Calculated properties

rMS-RPBEl gives LaLuNb2O8 in Cm an E_f of -2.9 eV/atom.
DFT (LDA) predicts that LaAuOSe in P4/nmm (remark: doubtful: the gap is so narrow that the bands may be inverted) has an electron effective mass m* of 0.13 m_0.
DFT (r2SCAN) gives SnPt3Ge2 in P6/mmm a lowest zone-center optical phonon frequency (negative if imaginary) of -31.55 cm-1.
DFT (r2SCAN) predicts that In2Al2PSb3 in P3m1 has a lowest zone-center optical phonon frequency (negative if imaginary) of 33.99 cm-1.
DFT (r2SCAN) gives Nb4Mo3Pt in Pmmm an average volume per atom of 17 Å^3/atom.
hybrid DFT (HSE06) gives ilmenite CdSnO3 in R-3 a calculated band gap Eg of 2.8 eV. As measured, CdSnO3 (R-3) has a band gap of 3.07 eV (ilmenite).
hybrid DFT (HSE06) predicts that LaTi3 in Cmmm (in the LaSc3 lattice) has a magnetic moment of 1.5 μB/atom.
SevenNet-l3i5 (machine-learned potential) gives HfZr2TiO8 in I-42m (+2% biaxial strain parallel to (001), zero out-of-plane strain) an E(ε) − E(0) of 14.41 meV per atom and an average in-plane normal stress (+ tensile, − compressive) of 9.875 GPa.
MACE-MPA-0 (machine-learned potential) gives ZnHg5S2Te4 in P3m1 a VRH shear modulus G of 15.21 GPa, a Young's modulus (Voigt–Reuss–Hill average) of 40.32 GPa, a C11 of 63.49 GPa, a C12 of 28.91 GPa, a C13 of 22.62 GPa and a C33 of 71.09 GPa.
DFT-PBEsol gives BaRhGa in P4/nmm a density of 6.631 g/cc, a mean nearest-neighbour distance of 2.757 angstrom and a cell parameter a of 4.424 angstrom.
PBEsol+DMFT gives TiAu2 in I4/mmm (uniaxial strain ∥ [100]: +2.4%) a largest long-lived d-shell local moment in the paramagnetic state of 0.406 μB, a largest instantaneous d-electron local moment of 1.685 μB and a mass enhancement factor of 1.482.
hybrid DFT (HSE06) predicts that scrutinyite-type SnO2 (sheared by +3.6% between the [010] and [100] axes) has a calculated band gap Eg of 3.1 eV. In experiments on SnO2 (Pbcn), the band gap is 3.74 eV (film, optical transmission).
PBE0-1/3 gives Ga7NAs6 in R3m a calculated band gap Eg of 0.6 eV.
r2SCAN+D3(BJ)-ATM gives Mg2GeO4 in I-42d an E_f of -2.5 eV/atom.
r2SCAN+rVV10 gives Sc4TiVNi6 in C2/m an average volume per atom of 15 Å^3/atom.
PET-MAD-S 1.6 (machine-learned potential) gives Mg3ZrRh4 in R-3m (remark: without LO-TO splitting) a highest optical phonon frequency at Γ of 307 cm-1.
mBEEF predicts that ScIn2Ga2N5 in R3m has a calculated minimum direct energy gap of 0.958 eV.
DFT (r2SCAN) predicts that Pd2AgSn in P4/mmm (remark: doubtful) has an average Fermi velocity of 7.118 10⁵ m/s.
DFT-PBEsol gives AgCuAl2Se4 in I-42m a lowest zone-center optical phonon frequency (negative if imaginary) of 50.71 cm-1.
DFT (LDA) predicts that LiSrAs in P4/nmm has an average volume per atom of 22 Å^3/atom. Measurements on LiSrAs (Pnma) find a volume of 23.13 Å³/atom (295 K, diffraction).
DFT (r2SCAN) predicts that BaCdOPo in P63mc (+0.75% biaxial strain in the (10-10) plane) has a c of 13.60 angstrom, a density of 6.586 g/cc, a mean nearest-neighbour distance of 2.454 angstrom, a shortest Ba nearest-neighbour distance of 2.650 angstrom, a maximum first-shell bond length around barium of 2.665 angstrom and an out-of-plane strain normal to (10-10) of -0.655 %.
optB86b-vdW predicts that Nb4GaSi in I422 (in the Zr4GaSi lattice) has a density of states within about 0.2 eV of the Fermi energy of 0.821 states/eV per atom.
DFT-PBEsol gives Pd2Ni3Sn2 in R-3m a density of states within about 0.2 eV of the Fermi energy of 0.592 states/eV per atom, a C11 of 261.7 GPa, a C12 of 154.4 GPa, a C13 of 109.1 GPa, a C33 of 236.8 GPa and a C44 of 9.11 GPa.
DFT-PBEsol predicts that TiCu3 in P4/mmm has a density of 7.953 g/cc, a mean nearest-neighbour distance of 2.530 angstrom, a cell parameter a of 2.614 angstrom, a c of 7.288 angstrom and a ⟨d⟩ from the Ti site to its 12 NNs of 2.666 angstrom.
hybrid DFT (HSE06) gives WVC2 in Pmm2 a density of states within about 0.2 eV of the Fermi energy of 0.554 states/eV per atom, an average Fermi velocity of 3.547 10⁵ m/s, a VRH shear modulus G of 206.6 GPa, a Young's modulus (Voigt–Reuss–Hill average) of 520.1 GPa, a Hill-averaged Poisson ratio of 0.259 and a speed of sound (longitudinal, polycrystalline) of 7.559 km s⁻¹.
SevenNet-l3i5 (machine-learned potential) predicts that Sr2AgAuO4 in C2/m has an E_f of -1.5 eV/atom.
DFT (r2SCAN) predicts that NaSrIrH6 in F-43m has an electron effective mass m* of 0.53 m_0.
hybrid DFT (HSE06) predicts that Hg5Cu in P4/mmm has an average volume per atom of 22 Å^3/atom.
PET-OMat-S+D3(BJ) (machine-learned potential) predicts that RuAsP in Pmn21 (+3% biaxial strain in the (001) plane) has an E(ε) − E(0) of 30.92 meV per atom and an average in-plane normal stress (+ tensile, − compressive) of 10.10 GPa.
DFT (r2SCAN) predicts that Ca4SOF4 in C2/m (remark: without LO-TO splitting) has a highest optical phonon frequency at Γ of 375 cm-1.
r2SCAN+D4 predicts that CsH2I in Pmmn has an electron effective mass m* of 1.15 m_0.
HISS gives MoNi in P4/nmm a density of states within about 0.2 eV of the Fermi energy of 0.766 states/eV per atom and an average Fermi velocity of 2.707 10⁵ m/s.